First-principles data

| Formula | Symmetry | Case | Method | Remark | Result | measured |
|---|---|---|---|---|---|---|
| TiRuRhAl | No. 44 | - | HSE06 | - | volume 13.7 Å³ per atom | - |
| TiV5Sn2 | No. 115 | - | PBEsol | - | density of states within about 0.2 eV of the Fermi level 1.492 states/eV per atom; elastic constant C11 236.4 GPa; elastic constant C12 123.1 GPa; elastic constant C13 129.3 GPa; elastic constant C33 251.3 GPa; elastic constant C44 -16.26 GPa | - |
| CdCo2O3 | P3m1 | - | r2SCAN | not the ground state | density 5.887 g/cm³; mean distance to the nearest neighbour 1.984 Å; lattice constant a 3.308 Å; lattice constant c 8.285 Å; mean distance from the Co site to its 4 nearest neighbours 1.987 Å | - |
| Sc5AlN6 | No. 65 | - | HSE06 | - | mean electron mass 0.27 electron masses | - |
| In5N4P | No. 160 | - | optB88-vdW | doubtful: it includes the strain energy of another functional's geometry | energy of formation 0.04 eV per atom | - |
| K2Li2SnTe4 | No. 42 | +2.4% biaxial strain in the (001) plane | PBEsol | - | volume 31.9 Å³ per atom | - |
| MgLaYAl | No. 216 | - | r2SCAN | - | density of states within about 0.2 eV of the Fermi level 0.599 states/eV per atom; mean Fermi velocity 3.223 10⁵ m/s | - |
| Ga4Te3Se | P3m1 | - | HSE06+D3 | without LO-TO splitting | top optical phonon 294 cm⁻¹ | - |
| Zr2CP | No. 123 | - | r2SCAN | - | bulk modulus 174 GPa | - |
| Al3InP2Sb2 | No. 8 | - | HSE06 | - | density 4.037 g/cm³; mean distance to the nearest neighbour 2.476 Å; lattice constant a 13.90 Å; lattice constant b 4.160 Å; lattice constant c 7.247 Å; β of the conventional cell 100.3 ° | - |
| Ca2Cu3 | P-3m1 | - | r2SCAN | - | energy of formation -0.08 eV per atom | - |
| Ga7AlN5As3 | No. 156 | -4.5% biaxial strain in the (0001) plane, other dimensions held | r2SCAN | without LO-TO splitting | top optical phonon 664 cm⁻¹ | - |
| CaInAlTe4 | No. 125 | - | MACE-MPA-0 (machine-learned potential) | - | bulk modulus 23 GPa | - |
| copper diselenide (CuSe2) | No. 194 | - | PBEsol | - | resistivity at 300 K 34.6 μΩ cm | - |
| Bi3SbO2S4 | No. 8 | - | MACE-MPA-0+D3(BJ) (machine-learned potential) | - | volume 22.0 Å³ per atom | - |
| CsKPt3Se4 | No. 42 | - | SevenNet-l3i5 (machine-learned potential) | - | volume 30.9 Å³ per atom | - |
| YCuIn | No. 12 | - | PBEsol | - | longitudinal speed of sound in a polycrystal 4.287 km/s; transverse speed of sound in a polycrystal 2.276 km/s; elastic Debye temperature 275.7 K | - |
| MgGa2Se2Te2 | No. 5 | +2% biaxial strain in the (100) plane, other dimensions held | PBEsol | - | lowest optical phonon at the zone centre (negative if imaginary) 58.19 cm⁻¹; mean electronic relative permittivity 7.908; long-wavelength refractive index (mean over directions) 2.812 | - |
| CaMg2N2 | P-3m1 | -2.25% uniaxial strain along [0001] | LDA | - | theoretical band gap 2.25 eV | unstrained CaMg2N2 (trigonal P-3m1): band gap 3.2 eV (powder, 300 K, diffuse reflectance) |
| LuAuO2 | No. 194 | - | LDA | - | volume 15.0 Å³ per atom | - |
| ScGaO3 | No. 155 | - | r2SCAN | - | mean electron mass 0.50 electron masses | - |
| LuSi2TaO8 | No. 82 | - | PBEsol | - | elastic Debye temperature 584.8 K | - |
| InBiS3 | Pnma | - | AM05 | - | mean electron mass 0.40 electron masses | - |
| Ti2TaAl | No. 225 | - | MACE-MPA-0 (machine-learned potential) | - | bulk modulus 158 GPa | - |